First-principles data

Formula & Symmetry & System & Method & Remark & Result & expt. \\
\hline
rutile germanium oxide & P4$_2$/mnm & - & DFT-PBE & - & volume 9.8 Å³/atom & volume 9.20 Å³/atom (diffraction) \\
wurtzite CdTe & P63mc & - & DFT (r2SCAN) & - & computed smallest direct gap 1.194 eV & CdTe (P63mc): band gap 1.47 eV (film, UV-Vis absorption) \\
Na2HgGeO4 & Pmm2 & - & PBE0 & - & computed band gap 1.65 eV & - \\
SiGe$_3$C$_4$ & P$\bar{4}$3m & +1.5% isotropic strain within the (111) plane & DFT-PBEsol & - & lowest optical phonon at the zone centre (negative if imaginary) 210.1 cm⁻¹; mean electronic relative permittivity 7.949; long-wavelength refractive index (mean over directions) 2.819 & - \\
NaAlI$_4$ (sodium aluminum iodide) & - & two-dimensional crystal & hybrid DFT (HSE06) & - & ionization energy 6.42 eV & - \\
2H-CuGaO2 & P63/mmc & - & GLLB-SC & - & computed band gap 2.11 eV & CuGaO2 (delafossite): optical gap 3.6 eV (direct absorption edge) \\
lanthanum cobalt nickel boride (LaCo$_3$NiB) & P6/mmm & - & DFT-PBE & - & formation energy -0.25 eV/atom & - \\
aluminum indium nitride (AlIn$_3$N$_4$) & Cm & -0.75% isotropic strain within the (010) plane & DFT (r2SCAN) & - & volume 14.1 Å³/atom & - \\
AlCu & R-3m & on the lattice of NiCu & WC & - & computed band gap 0.00 eV & unstrained AlCu (body-centered orthorhombic): band gap 0 eV (metallic, no gap) \\
BVC$_2$ & P6$_3$mc & - & PET-OMat-S (machine-learned potential) & - & lowest optical phonon at the zone centre (negative if imaginary) -86.31 cm⁻¹ & - \\
Ir4GeSi3 & R3 & - & DFT-PBE & - & volume 13.8 Å³/atom & - \\
SiGe & Pmm2 & +1.6% isotropic strain within the (001) plane & DFT-PBE & - & energy relative to the unstrained cell 4.685 meV/atom; mean in-plane stress, positive in tension 2.155 GPa & - \\
Ti2Ru4PtAl3 & R3m & +1.5% uniaxial strain along [0001] & DFT-PBE & - & density of states within about 0.2 eV of the Fermi level 0.356 states/eV per atom; energy relative to the unstrained cell 2.496 meV/atom; uniaxial stress, positive in tension 3.877 GPa & - \\
BeSiP$_2$ & P$\bar{6}$m2 & - & optB88-vdW & - & volume 17.1 Å³/atom & - \\
TiGeC$_2$ & P6$_3$mc & - & PET-OMat-S+D3(BJ) (machine-learned potential) & without LO-TO splitting & highest zone-center phonon frequency 743 cm-1 & - \\
SrBaPb2S6 & I-42m & at 1 GPa & DFT-PBEsol & - & lattice constant a 6.866 Å; lattice constant c 11.53 Å; density 5.081 g/cm³; mean distance to the nearest neighbour 2.588 Å; shortest distance from Ba to its first shell of neighbours 3.150 Å; longest distance from Ba to its first shell of neighbours 3.433 Å & - \\
CO2 & C2 & - & DFT-PBEsol & - & shortest distance from C to its first shell of neighbours 1.374 Å; longest distance from C to its first shell of neighbours 1.413 Å & - \\
BiSbSeTe$_2$ & - & two-dimensional crystal & DFT (r2SCAN) & - & lattice constant a 4.261 Å; lattice constant b 7.399 Å; mean distance to the nearest neighbour 3.004 Å; height between the outermost atoms 7.183 Å; shortest distance from Sb to its first shell of neighbours 2.961 Å; longest distance from Sb to its first shell of neighbours 3.087 Å & - \\
zinc hafnium tin nitride (Zn$_2$HfSnN$_4$) & Pc & +1.5% [010] uniaxial strain & HSEsol & doubtful: it includes the strain energy of another functional's geometry & energy relative to the unstrained cell 4.519 meV/atom & - \\
BaSrTi$_2$O$_6$ (BST 50/50) & Pm & - & vdW-DF-C09 & doubtful & hole mass (harmonic mean over directions) 1.129 m_e & - \\
intermetallic ZnInAl & P4mm & - & DFT (r2SCAN) & - & density of states within about 0.2 eV of the Fermi level 0.335 states/eV per atom & - \\
La2O2Se & P-3m1 & -0.5% biaxial strain in the (10-10) plane & PET-OMAD-S (machine-learned potential) & - & volume 20.2 Å³/atom & unstrained La2O2Se (P-3m1): volume 20.44 Å³/atom (diffraction) \\
Ga$_2$SeS & - & two-dimensional crystal & r2SCAN+D3(BJ) & doubtful & electron affinity 3.76 eV & - \\
LaAuSn & P63mc & on the lattice of LaAuGe & DFT (r2SCAN) & doubtful & density of states within about 0.2 eV of the Fermi level 0.264 states/eV per atom & - \\
indium aluminum nitride (InAl$_2$N$_3$) & Cmc2$_1$ & -1.5% [001] uniaxial strain & DFT (r2SCAN) & - & lattice constant a 3.239 Å; lattice constant b 17.24 Å; lattice constant c 5.075 Å; density 4.940 g/cm³; mean distance to the nearest neighbour 1.926 Å; shortest distance from In to its first shell of neighbours 2.120 Å & - \\
intermetallic Ti$_2$RuCu & P4mm & - & DFT-PBEsol & - & lowest optical phonon at the zone centre (negative if imaginary) 152.8 cm⁻¹ & - \\
RuHfPb2O6 & P4/mmm, #123 & P = 6 GPa & DFT-PBE & - & density of states within about 0.2 eV of the Fermi level 0.322 states/eV per atom; spin polarisation near the Fermi level -14.95 %; largest spin moment on one atom 0.852 μB & - \\
sodium arsenide (NaAs$_2$) & Fd$\bar{3}$m & - & DFT (r2SCAN) & - & density 4.449 g/cm³; mean distance to the nearest neighbour 2.999 Å; lattice constant a 8.021 Å; mean distance from the As site to its 6 nearest neighbours 2.836 Å & - \\
magnesium zinc cadmium oxide (Mg$_4$ZnCdO$_6$) & Pm & +0.5% isotropic strain within the (001) plane & DFT-PBE & doubtful & hole mass (harmonic mean over directions) 1.601 m_e & - \\
intermetallic CoCuAl$_3$ & I4mm & -1% isotropic strain within the (001) plane & DFT-PBE & - & density of states within about 0.2 eV of the Fermi level 0.431 states/eV per atom; energy relative to the unstrained cell 1.489 meV/atom; mean in-plane stress, positive in tension -1.261 GPa & - \\
titanium tantalum niobium nitride (TiTaNb$_5$N$_7$) & I4mm & 2 GPa & DFT-PBE & - & change in volume -0.652 % & - \\
SiGe3 & P-4m2 & -2% biaxial strain in the (001) plane & revPBE & doubtful: it includes the strain energy of another functional's geometry & energy relative to the unstrained cell 22.37 meV/atom & - \\